compound, symmetry, system, method, remark, result, lab value
In6BiSb2Te2Se, "C2/m, No. 12", -, DFT-r2SCAN, -, volume 28.6 Å³/atom, -
Ti5WIn2, "I4/mmm, No. 139", -, DFT-PBEsol, -, volume 17.2 Å³/atom, -
CdAlSbSe, R3m, -, optB86b-vdW, -, volume 29.3 Å³/atom, -
Na2LiO3, Cm, -, r2SCAN+D3(BJ), doubtful: it includes the strain energy of another functional's geometry, energy of formation -1.28 eV/atom, -
W3Mo, "Pm-3n, No. 223", -, revTPSS, -, density of states within about 0.2 eV of the Fermi level 0.341 states/eV per atom, -
Y2Zn2AsSbO2, "P4mm, No. 99", -, DFT-r2SCAN, -, lowest optical phonon at the zone centre (negative if imaginary) 51.65 cm⁻¹; lattice thermal conductivity across the c axis at 300 K 4.290 W/(m K), -
Hf3ZrO8, "P-4m2, No. 115", -2.25% biaxial strain in the (100) plane, PET-MAD-S 1.6+D3(BJ) (machine-learned potential), -, volume 10.7 Å³/atom, -
Sn3S2Se, "Cmcm, No. 63", -, PET-OMAD-S (machine-learned potential), -, volume 24.5 Å³/atom, -
WTi2Si6, "C222, No. 21", -, DFT-HSE06, -, calculated band gap 0.00 eV, -
PbCaF4, P4/mmm, -, PET-MAD-S 1.6+D3(BJ) (machine-learned potential), -, shear modulus (Hill average) 30.52 GPa; Young's modulus (Hill average) 81.06 GPa; elastic constant C11 114.5 GPa; elastic constant C12 59.54 GPa; elastic constant C13 54.57 GPa; elastic constant C33 142.8 GPa, -
Y2Ag3Pt3P2, "Fmm2, No. 42", -, PET-MAD-S 1.6 (machine-learned potential), -, bulk modulus 107 GPa, -
CuBC4N4, P-43m, "-4.5% uniaxial strain along [001], other dimensions held", optB88-vdW, -, calculated smallest direct gap 3.528 eV, -
LaCr2Si2C, "P4/mmm, No. 123", +1% uniaxial strain along [001], DFT-HSE06, -, calculated band gap 0.00 eV, -
BeCd4SSe4, "Imm2, No. 44", -, DFT-PBEsol, doubtful, static permittivity 11.3, -
AgCuCdSiTe4, "I-4, No. 82", "+2% biaxial strain in the (110) plane, other dimensions held", DFT-PBEsol, -, "energy relative to the unstrained cell 8.114 meV/atom; mean in-plane stress, positive in tension 2.156 GPa", -
Ti3AlC, Pm-3m, -1.2% biaxial strain in the (001) plane, WC, without LO-TO splitting, top optical phonon 742 cm-1, -
Mg7Se2Te5, "R3m, No. 160", -, DFT-r2SCAN, -, volume 31.5 Å³/atom, -
PbNb2O6 (lead metaniobate), "C2/m, No. 12", "+3% biaxial strain in the (001) plane, other dimensions held", ωB97X, -, calculated smallest direct gap 9.185 eV, -
Mo3W2Al, "P4/mmm, No. 123", -, DFT (LDA), -, density of states within about 0.2 eV of the Fermi level 0.973 states/eV per atom, -
CdY4Se7, "Cm, No. 8", on the lattice of MgY4Se7, DFT-PBEsol, doubtful, static permittivity 20.1, -
MgZnSe2, "P-4m2, No. 115", at 3 GPa, HSE06+BSE, -, refractive index at 589 nm with excitons 2.622, -
ZB indium phosphide, -, +2% biaxial strain in the (110) plane, DFT-r2SCAN, -, volume 26.5 Å³/atom, unstrained InP (F-43m): volume = 25.03 Å³/atom (diffraction)
ZnY3N, "Pm-3m, No. 221", -, DFT-PBEsol, without LO-TO splitting, top optical phonon 403 cm-1, -
ScCu4Cd, "F-43m, No. 216", -, optPBE-vdW, -, volume 14.9 Å³/atom, -